Computed values

Compound & Space group & System & Functional & Remark & Result & lab value \\
\hline
orthorhombic YTaIr$_{2}$Sb$_{2}$ & Pmn2$_{1}$, No. 31 & - & DFT (r2SCAN) & doubtful: the result may have an error that comes from the set-up or the analysis & m$_{h}$* (harmonic average over directions) 0.477 m_0 & - \\
orthorhombic PbHfO$_{3}$ (lead hafnate) & Amm2, No. 38 & - & DFT (r2SCAN) & - & E$_{f}$ -2.9 eV/atom & - \\
cubic Zn$_{2}$C & Fm$\bar{3}$m, No. 225 & - & hybrid DFT (HSE06) & - & ρ 6.819 g cm⁻³; average nearest-neighbor distance ⟨d$_{NN}$⟩ 2.243 Å; a-axis lattice constant 5.181 Å; mean interatomic distance between zinc and its 4 nearest neighbouring atoms 2.243 Å & - \\
Zr6PtPd & Pm-3 & - & HSE12s & - & atomic volume 20 Å^3/atom & - \\
monoclinic BaMgO$_{4}$ & C2, No. 5 & - & MACE-MPA-0 (machine-learned potential) & - & incompressibility 82 GPa & - \\
trigonal TaCoNiAl & P3m1, No. 156 & 3/3 superlattice & DFT (PBEsol) & - & longitudinal wave speed c$_{L}$ in a polycrystal 5.451 km s⁻¹; v$_{t}$ (polycrystal) 2.663 km s⁻¹; Θ$_{D}$ (elastic) 380.2 K & - \\
CrMnO4 & Cmcm & - & DFT (PBEsol) & not the ground state & E$_{f}$ -1.8 eV/atom & - \\
cubic Ba$_{2}$CuAs & Fm$\bar{3}$m, No. 225 & - & DFT (PBEsol) & doubtful: the gap is so narrow that the bands may be inverted & m$_{h}$* (harmonic average over directions) 0.289 m_0 & - \\
rhombohedral Ba$_{2}$La$_{4}$FeCo & R3m, No. 160 & 1/1 superlattice & DFT (r2SCAN) & - & ρ 5.347 g cm⁻³; average nearest-neighbor distance ⟨d$_{NN}$⟩ 3.099 Å; a-axis lattice constant 4.157 Å; length of lattice vector c 58.82 Å; mean interatomic distance between cobalt and its 6 nearest neighbouring atoms 2.785 Å; mean interatomic distance between iron and its 6 nearest neighbouring atoms 2.764 Å & - \\
tetragonal Mn$_{2}$Co$_{2}$Pt$_{2}$AlGa & P$\bar{4}$m2, No. 115 & 1/1 superlattice & PBEsol+DMFT & - & largest screened d-shell local moment in the paramagnetic phase 3.681 Bohr magnetons; maximum equal-time d-shell moment 3.814 Bohr magnetons & - \\
orthorhombic LaAuAlGa$_{2}$ & Imm2, No. 44 & - & SCAN+rVV10 & doubtful: it includes the strain energy of another functional's geometry & E$_{f}$ -0.9 eV/atom & - \\
Al2TeSSe & Cc, #9 & - & DFT (PBEsol) & - & E$_{f}$ -0.7 eV/atom & - \\
tetragonal Cr$_{4}$Mn$_{6}$AlIn & P4/mmm, No. 123 & 1/1 superlattice & MACE-MPA-0 (machine-learned potential) & - & incompressibility 122 GPa & - \\
tetragonal EuLiTeH & P4/nmm, No. 129 & - & hybrid DFT (HSE06) & - & maximum local spin moment 6.707 Bohr magnetons & - \\
Rb2Al2BiAsH2 & Pm & 1 + 1 superlattice & DFT (PBEsol) & - & computed band gap 0.9 eV & - \\
trigonal Hg$_{4}$SeTe$_{3}$ & P3m1, No. 156 & - & DFT (PBEsol) & - & E$_{f}$ -0.2 eV/atom & - \\
WMoRuRh & P4mm & 3 + 3 superlattice & DFT (PBEsol) & - & electronic density of states near the Fermi level (within about 0.4 eV) 0.783 states/eV per atom & - \\
Hf2Ir3Ni3 & Pmmm & - & optPBE-vdW & doubtful: it includes the strain energy of another functional's geometry & E$_{f}$ -0.7 eV/atom & - \\
In2SbAs & P4/mmm & 3 + 3 superlattice & DFT (LDA) & - & electronic density of states near the Fermi level (within about 0.4 eV) 0.532 states/eV per atom & - \\
cubic Nb$_{6}$TlIn & Pm$\bar{3}$, No. 200 & 1/1 superlattice & LAK & - & electronic density of states near the Fermi level (within about 0.4 eV) 1.281 states/eV per atom & - \\
WZ indium phosphide & - & - & DFT (PBEsol) & - & Hill shear modulus 31.97 GPa; Hill-averaged Young's modulus 82.68 GPa; stiffness matrix element C11 112.8 GPa; stiffness matrix element C12 48.84 GPa; stiffness matrix element C13 36.42 GPa; stiffness matrix element C33 130.7 GPa & InP (F-43m): shear modulus 34.3 GPa (isotropic average of measured elastic constants), Young's modulus 95 GPa (polycrystal) \\
monoclinic Ga$_{2}$AlInPAs$_{3}$ & Pm, No. 6 & 3/3 superlattice & DFT (r2SCAN) & - & electron band mass 0.08 m_0 & - \\
orthorhombic Ca$_{2}$Pd$_{2}$Ga & Fdd2, No. 43 & - & PET-OMat-S (machine-learned potential) & - & Hill shear modulus 23.53 GPa; Hill-averaged Young's modulus 62.17 GPa; largest normal-mode wavenumber at the simulation cell's Brillouin-zone center 231.7 cm-1; Poisson's ratio (Voigt–Reuss–Hill average) 0.321; longitudinal wave speed c$_{L}$ in a polycrystal 4.054 km s⁻¹; v$_{t}$ (polycrystal) 2.080 km s⁻¹ & - \\
tetragonal NbW$_{2}$Al & P4/mmm, No. 123 & - & r2SCAN+SOC & - & electronic density of states near the Fermi level (within about 0.4 eV) 0.642 states/eV per atom & - \\